Simulation summary

| Formula | Space group | Functional | Remark | Calculated band gap [eV] | measured |
|---|---|---|---|---|---|
| Ba3Mo2O9 | #166 | G0W0 with spin-orbit coupling | - | 3.62 | - |
| YSc3O6 | #11 | DD-r²SCANH with spin-orbit coupling | - | 5.12 | - |
| Hf5Sn4 | P63/mcm | r²SCAN | - | 0.00 | - |
| Ag2GaAlTe4 | #82 | DD-r²SCANH with spin-orbit coupling | - | 1.56 | - |
| triclinic ZnMoO4 | - | r²SCAN | - | 3.90 | optical gap 3.96 eV (roughly, as the cut-off of a 2 mm thickness, at an unstated temperature, by optical transmission, on a single crystal) |
| SiN2 | Pa-3 | r²SCAN | - | 5.77 | - |
| Nb5Al | #12 | r²SCAN | - | 0.00 | - |
| rock-salt BaO | Fm-3m | DD-r²SCANH with spin-orbit coupling | - | 4.29 | band gap 4.2 eV (single crystal) |
| α-GaO(OH) | Pnma | HSE | - | 5.56 | GaO(OH) (α, Pnma): optical gap 5.27 eV (direct allowed transition, sol-gel dip-coated film on quartz, UV-VIS absorption) |
| orthorhombic LaScO3 | Pnma | an optimally tuned hybrid with spin-orbit coupling | - | 6.38 | band gap 6.0 eV (onset of optical conductivity) |
| Hf4Pd | I4/mmm | r²SCAN | - | 0.00 | - |
| CaGa4O7 | #15 | r²SCAN | - | 3.33 | - |
| Ta3In | Pm-3n | r²SCAN+rVV10 | - | 0.00 | - |
| palmierite-type Ba3V2O8 | - | G0W0 with spin-orbit coupling | - | 6.14 | band gap 3.8 eV (powder, diffuse reflectance) |
| Sr3Ga2O6 | #139 | HSE | - | 2.85 | - |
| Hf5Te4 | I4/m | r²SCAN | - | 0.00 | - |
| Y4TeSe3 | #194 | r²SCAN | - | 0.00 | - |
| Ca3AsCl3 | #221 | r²SCAN | - | 2.18 | - |
| HfPtZn2 | #63 | r²SCAN | - | 0.00 | - |
| La3AlO6 | Cmc21 | DD-r²SCANH with spin-orbit coupling | - | 6.90 | - |
| LiSiSe2 | #2 | r²SCAN | - | 2.08 | - |
| Ba6Ga2O8(O2) | #87 | HSE | - | 4.21 | - |
| InGa2N3 | Cm | HSE | - | 1.92 | - |
| Ti6AlSn | #11 | r²SCAN | - | 0.00 | - |
| Pm2YSi2 | P4/mbm | r²SCAN | 4f levels left out | 0.00 | - |
| TiS3 | #11 | HSE | - | 1.08 | band gap 0.9 eV (77 K, photocurrent spectroscopy) |
| ZnBe2S3 | #43 | G0W0 with spin-orbit coupling | - | 4.72 | - |
| Ca2PI | #166 | DD-r²SCANH with spin-orbit coupling | - | 2.84 | - |
| TaCo4Ga3 | I4/mmm | r²SCAN | - | 0.00 | - |
| ScTe3 | #11 | r²SCAN+rVV10 | - | 0.00 | - |
| zinc-blende GaP | #216 | HSE | - | 2.25 | band gap 2.26 eV (300 K) |
| chalcopyrite CdSnP2 | - | HSE | - | 1.20 | band gap 1.23 eV (77 K, direct, A transition, photoluminescence) |